Simulation summary

At the DFT (PBE) level, cubic Fe3O4 (Fd-3m, cubic) (remark: not the ground state) shows a density of states within about 0.4 eV of the Fermi level of 0.833 states/eV per atom, a spin polarisation near the Fermi level of -93.05 % and a largest spin moment on one atom of 3.305 μB. In experiments on Fe3O4 (Fd-3m), the ordered moment is 3.6 μB (single crystal, for Fe, 298 K, B (octahedral) site, possibly 1.2% Ti, room temperature uncertain).
According to PBE+D3(BJ), monoclinic VMoSe4 (P2_1/m, monoclinic) has a density of states within about 0.4 eV of the Fermi level of 0.450 states/eV per atom, a spin polarisation near the Fermi level of 5.64 % and a largest spin moment on one atom of 0.600 μB.
According to DFT (PBE), tetragonal LuRe4Al8 (I4/mmm, tetragonal) (at 4 GPa) has a density of states within about 0.4 eV of the Fermi level of 0.363 states/eV per atom.
At the DFT (PBE) level, trigonal MgCuZn4O6 (P3m1, trigonal) (remark: doubtful) shows a density of states within about 0.4 eV of the Fermi level of 0.247 states/eV per atom and a spin polarisation near the Fermi level of -31.67 %.
At the LDA (VWN) level, Sc5Sn3 (P63/mcm) shows a density of states within about 0.4 eV of the Fermi level of 0.787 states/eV per atom.
According to r2SCAN+D3(BJ), monoclinic ordered PtSSe0.5Te0.5 (C2/m, monoclinic) (+1% uniaxial strain along [010]) has a density of states within about 0.4 eV of the Fermi level of 0.197 states/eV per atom, an energy relative to the unstrained cell of 0.858 meV/atom and a uniaxial stress, positive in tension of 1.053 GPa.
According to PBE+D3(BJ), hexagonal NbMo2PtS8 (P-6m2, hexagonal) has a density of states within about 0.4 eV of the Fermi level of 0.421 states/eV per atom.
According to DFT (PBEsol), trigonal PdCo (P3m1, trigonal) has a density of states within about 0.4 eV of the Fermi level of 1.069 states/eV per atom, a spin polarisation near the Fermi level of -60.55 % and a largest spin moment on one atom of 1.947 μB. As measured, PdCo (alloy, Fm-3m) has an ordered moment of 2 μB (for Co, neutron diffuse scattering).
According to DFT-LDA, orthorhombic ordered NbTi3Si3.5Ge0.5 (Pmmm, orthorhombic) (at 6 GPa) has a density of states within about 0.4 eV of the Fermi level of 0.589 states/eV per atom.
According to r2SCAN meta-GGA, trigonal ordered Ta0.375Nb0.625N (P3m1, trigonal) (+1.5% biaxial strain in the (0001) plane) has a density of states within about 0.4 eV of the Fermi level of 0.085 states/eV per atom, an energy relative to the unstrained cell of 11.65 meV/atom and a mean in-plane stress, positive in tension of 11.25 GPa.
According to DFT (PBEsol), cubic CaCdNi4O8 (F-43m, cubic) has a density of states within about 0.4 eV of the Fermi level of 0.518 states/eV per atom, a spin polarisation near the Fermi level of 73.93 % and a largest spin moment on one atom of 0.715 μB.
According to r2SCAN meta-GGA, rhombohedral ZrNb5N6 (R32, rhombohedral) (at 6 GPa) has a density of states within about 0.4 eV of the Fermi level of 0.274 states/eV per atom.
According to r2SCAN meta-GGA, tetragonal NbSiO4 (I4_1md, tetragonal) (on the lattice of SiGeO4) (remark: doubtful: a missing or small moment may come from starting with too little spin, or none) has a density of states within about 0.4 eV of the Fermi level of 0.331 states/eV per atom.
According to WC, Pd4GeSi (P-6) has a density of states within about 0.4 eV of the Fermi level of 0.209 states/eV per atom.
At the LDA (VWN) level, tetragonal HfZr2NbO8 (P-4m2, tetragonal) (at 12 GPa) (remark: doubtful) shows a density of states within about 0.4 eV of the Fermi level of 0.251 states/eV per atom.
At the DFT (PBEsol) level, monoclinic IrCS4 (P2_1/c, monoclinic) (+0.75% uniaxial strain along [100]) shows a density of states within about 0.4 eV of the Fermi level of 0.138 states/eV per atom, an energy relative to the unstrained cell of 0.359 meV/atom and a uniaxial stress, positive in tension of 0.983 GPa.
At the GFN1-xTB (tight binding) level, Li3Ti8O16 (P-4m2) shows a density of states within about 0.4 eV of the Fermi level of 0.438 states/eV per atom.
At the r2SCAN meta-GGA level, rutile VO2 (P4_2/mnm, tetragonal) (spins alternating (001) planes) shows a density of states within about 0.4 eV of the Fermi level of 0.704 states/eV per atom and a largest spin moment on one atom of 0.734 μB.
According to DFT (PBE), monoclinic ordered PtGe0.125Si0.875 (Pm, monoclinic) has a density of states within about 0.4 eV of the Fermi level of 0.253 states/eV per atom.
According to r2SCAN meta-GGA, hexagonal ZrRu6Ge3Si3 (P-6m2, hexagonal) has a density of states within about 0.4 eV of the Fermi level of 0.849 states/eV per atom.
According to DFT-LDA, trigonal ordered W0.5Mo0.5N (P3m1, trigonal) (P3m1 order with 12% unlike pairs) has a density of states within about 0.4 eV of the Fermi level of 0.364 states/eV per atom.
At the DFT (PBEsol) level, orthorhombic Cu3In5Sn3Sb (Amm2, orthorhombic) (+1.6% uniaxial strain along [010]) shows a density of states within about 0.4 eV of the Fermi level of 0.414 states/eV per atom, an energy relative to the unstrained cell of 0.525 meV/atom and a uniaxial stress, positive in tension of 0.503 GPa.
According to WC, HfZrNb2O8 (P-4m2) (-3% biaxial strain in the (001) plane) (remark: doubtful) has a density of states within about 0.4 eV of the Fermi level of 0.546 states/eV per atom.
According to DFT (PBE), monoclinic ordered Zr0.5Ti0.5Si (Pm, monoclinic) has a density of states within about 0.4 eV of the Fermi level of 0.367 states/eV per atom.
At the r2SCAN meta-GGA level, trigonal Ga2Al4N3Sb3 (P3m1, trigonal) (at 2 GPa) shows a density of states within about 0.4 eV of the Fermi level of 0.260 states/eV per atom.
At the PBE+D3(BJ) level, VWSe2Te2 (P3m1) shows a density of states within about 0.4 eV of the Fermi level of 0.350 states/eV per atom, a spin polarisation near the Fermi level of -24.22 % and a largest spin moment on one atom of 0.783 μB.
According to DFT (PBEsol), monoclinic ordered Si1.5Ge0.5C (Cm, monoclinic) (at 6 GPa) has a density of states within about 0.4 eV of the Fermi level of 0.180 states/eV per atom.
According to DFT (PBE), orthorhombic HfWC2 (Imma, orthorhombic) has a density of states within about 0.4 eV of the Fermi level of 0.341 states/eV per atom.
At the WC level, orthorhombic Fe2GaO4 (Imma, orthorhombic) (+0.5% biaxial strain in the (100) plane) (remark: doubtful) shows a density of states within about 0.4 eV of the Fermi level of 0.509 states/eV per atom and a spin polarisation near the Fermi level of 3.78 %.
According to r2SCAN meta-GGA, monoclinic NbWMo2S8 (Cm, monoclinic) (at 3 GPa) (remark: doubtful) has a density of states within about 0.4 eV of the Fermi level of 0.226 states/eV per atom.
According to MS2, trigonal ordered MoReS0.5Se3.5 (P3m1, trigonal) has a density of states within about 0.4 eV of the Fermi level of 0.580 states/eV per atom.
According to DFT (PBEsol), trigonal ordered Ti1.5Zr0.5NbN3 (P3m1, trigonal) (at 4 GPa) has a density of states within about 0.4 eV of the Fermi level of 0.423 states/eV per atom.